magnesium metagermanate (space group P2₁/m, No. 11) (at 2 GPa) was studied in LDA, where its calculated minimum direct band gap equals 3.341 eV. In experiments on MgGeO3 (Pbca) at ambient pressure, the optical gap is 5.68 eV (polycrystal, 295 K, diffuse reflectance).
Within HSE06, palmierite-type Ba₃Nb₂O₈ (at 3 GPa) is found to have a calculated minimum direct band gap of 6.401 eV.
Rb₂Na₃Br₅ (space group C2/m, No. 12) was studied in RS-DDH, where its calculated minimum direct band gap equals 6.839 eV.
potassium metaaluminate (space group Pbca, No. 61) (+0.8% isotropic strain within the (001) plane) was studied in HSE06, where its calculated minimum direct band gap equals 5.794 eV.